crystal & symmetry & case & functional & remark & result & experiment \\
\hline
BaCu2SnS4 & P3121 & - & r²SCAN, of the electrons alone, at long wavelengths & - & refractive index anisotropy (Δn) 0.066; real part of the refractive index 2.798 & - \\
TiP-type zirconium monoarsenide & - & - & r²SCAN, intrinsic part, bands filled at 300 K & - & r2SCAN spin Hall conductivity with spin polarization parallel to the spin current 69 ħ/e S/cm; spin Hall conductivity σ$_{SH}$ from the r2SCAN meta-GGA -415 ħ/e S/cm & - \\
LiMgIrIn intermetallic & F$\bar{4}$3m & spin-orbit: if heavy & the Boltzmann equation for a metal (r²SCAN, scaled by Ziman's formula, with PBEsol's spin-orbit correction) & - & phonon-limited resistivity at 77 K from the Ziman formula (r2SCAN, including any spin-orbit correction) 1.27 μΩ-cm & - \\
Rb3TeSe2 & P-62m & - & G0W0 from r²SCAN, with spin-orbit coupling where it matters, at 300 K & - & G0W0 electron density-of-states effective mass 3.03 m0 & - \\
moganite (silicon dioxide) & - & - & r2SCAN & - & modulus of rigidity (G) 29 GPa; elastic modulus 64 GPa & SiO2 (amorphous, fused quartz): shear modulus = 31 GPa (293 K), Young's modulus = 73 GPa \\
Ag$_{2}$MgGeO$_{4}$ & I$\bar{4}$ & - & QSGW with the vertex & - & E$_{g}$ (QSGW with vertex corrections) 3.31 eV; minimum vertical gap E$_{g}$,dir at the vertex-corrected QSGW level 3.50 eV & - \\
indium tin oxide (In$_{3}$SnO$_{6}$) & R$\bar{3}$ & - & phonons alone in r²SCAN, at 300 K & - & electronic mean free path ℓ at room temperature calculated with r²SCAN 20.5 nm & - \\
defect chalcopyrite zinc indium telluride (110) surface & - & - & r²SCAN+rVV10 & may be polar & surface energy per unit area 0.54 J/m^2 & - \\
nickel manganese fluoride (NiMnF$_{6}$) & R$\bar{3}$ & (01$\bar{1}$2) surface plane & r²SCAN+U & - & surface energy per unit area 0.47 J/m^2 & - \\
Cd$_{2}$GeS$_{4}$ & I$\bar{4}$ & - & r2SCAN & - & enthalpy of formation -0.63 eV per atom & - \\
BaRh2Ga2 & I4/mmm & spin-orbit: if heavy & r2SCAN & - & r2SCAN electron-phonon resistivity at room temperature in the lowest-resistivity direction, including any SOC correction 20.66 μΩ-cm; r2SCAN electrical resistivity anisotropy ratio (max/min, including any SOC correction) 1.49; phonon-limited resistivity at 77 K from the Ziman formula (r2SCAN, including any spin-orbit correction) 4.79 μΩ-cm; phonon-limited TCR at room temperature (r2SCAN, including any SOC correction) 0.345 % per K; electron momentum relaxation time at room temperature (Drude model) 9.0 fs; intraband plasma energy at the r2SCAN level 4.84 eV & - \\
YZrFe$_{4}$ intermetallic & F$\bar{4}$3m & (110) surface plane & r2SCAN & - & WF 3.69 eV & - \\
Sc$_{2}$OsPb intermetallic & P4/mmm & - & r2SCAN & - & E$_{p}$,mid/E$_{p}$,max of the three principal plasma energies 1; solar absorptance of a flat surface 43 %; visible light transmittance of a film 10 nm thick 21 %; localised surface plasmon Q factor (−ε$_{1}$/ε$_{2}$) for 633 nm light 0.00; 633 nm reflectivity 53 %; polarization-dependent reflectance difference (633 nm) 5 points & - \\
copper manganese telluride (Cu$_{4}$MnTe$_{4}$) & C2/m & - & r²SCAN+U & - & highest magnetic moment on any atom 4.51 μ_B; magnetic polarization J 0.24 T; absolute value of the spin polarization at E$_{F}$ 15 %; energy gain of the FM state over the most stable alternative spin configuration 6 meV per magnetic atom & - \\
Cr$_{2}$Ga intermetallic & I4/mmm & - & r²SCAN, with independent particles & - & imaginary refractive index k of the film at 248 nm 2.40; film refractive index at 248 nm 2.05 & - \\
CdGaSbTe & R3m & temperature: 300, grain: 20, mass of: Cd, mass: 200.6 & Boltzmann equation in r²SCAN, with Cd's mass set to 200.6 & - & wave-like tunneling fraction of the lattice thermal conductivity at room temperature from the Boltzmann transport equation in r2SCAN with the mass of one element altered 0.62 %; Γ$_{4ph}$/Γ$_{total}$ of heat-carrying phonons at room temperature (r2SCAN, BTE, mass of one element changed) 17.5 %; mean free path above which phonons carry half of the heat at room temperature (Boltzmann transport equation, r²SCAN, altered mass for one element) 64.4 nm; κ$_{ph}$,a (300 K, r2SCAN BTE, modified mass for one atomic species) 6.87 W/m-K; r2SCAN lattice thermal conductivity κ$_{lat}$ in the b direction at room temperature from the Boltzmann transport equation with one element's mass altered 6.87 W/m-K; lattice thermal conductivity along the c axis at room temperature (BTE, r2SCAN, one element's mass modified) 4.89 W/m-K & - \\
Pd4Au3Ga & P4/mmm & - & r²SCAN+rVV10 & - & volume per atom 15.6 Å3/atom & - \\
Cu$_{2}$Al intermetallic & Cmcm & - & r2SCAN & - & volume per atom 12.3 Å3/atom & - \\
potassium lead sulfide (KPb$_{4}$S$_{5}$) & I4/m & (001) surface plane & r²SCAN+rVV10 & - & surface energy per unit area 0.32 J/m^2 & - \\
copper aluminum telluride & I$\bar{4}$2d & - & r2SCAN & - & enthalpy of formation -0.42 eV per atom & - \\
indium telluride (In$_{5}$Te$_{6}$) & C2/m & gap: HSE06 & r²SCAN+rVV10, with independent particles & - & film thickness required to reach an optical density of 3 at 193 nm 65 nm; film refractive index at 193 nm 1.34; imaginary refractive index k of the film at 193 nm 1.69 & - \\
lead bismuth telluride (Pb$_{5}$Bi$_{2}$Te$_{8}$) & P$\bar{3}$m1 & - & r²SCAN+rVV10 & - & net spin moment 0.00 μ_B/atom & - \\
cadmium metavanadate & C2/m & - & HSE06 & - & enthalpy of formation -2.17 eV per atom & - \\
AgCdF3 & No. 62 & - & TASK & - & computed min. direct gap minus E$_{g}$ (TASK mGGA) 0.06 eV & - \\
cesium actinium niobium oxide (CsAcNb$_{2}$O$_{7}$) & P4/mmm & - & r2SCAN & - & modulus of rigidity (G) 46 GPa; elastic modulus 116 GPa & - \\
BiSb$_{3}$Te$_{6}$ & R3m & temperature: 600, bands: hse06, carriers: electrons, doping: 19 & strained cells' levels (r²SCAN, without spin-orbit coupling) & - & deformation potential Ξ of the conduction band 3.8 eV & - \\
calcium manganate & Pnma & - & r²SCAN+U & - & enthalpy of formation -2.54 eV per atom & formation enthalpy = -1238 kJ/mol, or -2.566 eV/atom (powder) \\
Cu2SiTe3 & Cc & (101) surface & r2SCAN & may be polar & surface energy per unit area 0.39 J/m^2 & - \\
hafnium telluride (HfTe$_{4}$) & P4/mcc & - & r²SCAN+rVV10 & - & modulus of rigidity (G) 25 GPa; elastic modulus 60 GPa & - \\
Sr2Ni5Zn5 & Cmmm & (100) surface, no spin & r2SCAN & - & surface energy per unit area 1.16 J/m^2 & - \\
Ti$_{2}$AlC MAX phase & P6$_{3}$/mmc & - & phonons alone in r²SCAN, at 300 K & - & electron mean free path at room temperature 15.7 nm; intrinsic (phonon-limited) resistivity ρ at room temperature 11.14 μΩ-cm & resistivity = 36 μΩ cm (295 K) \\
calcium tetraboride & Pnma & - & r2SCAN & - & net spin moment 0.00 μ_B/atom & - \\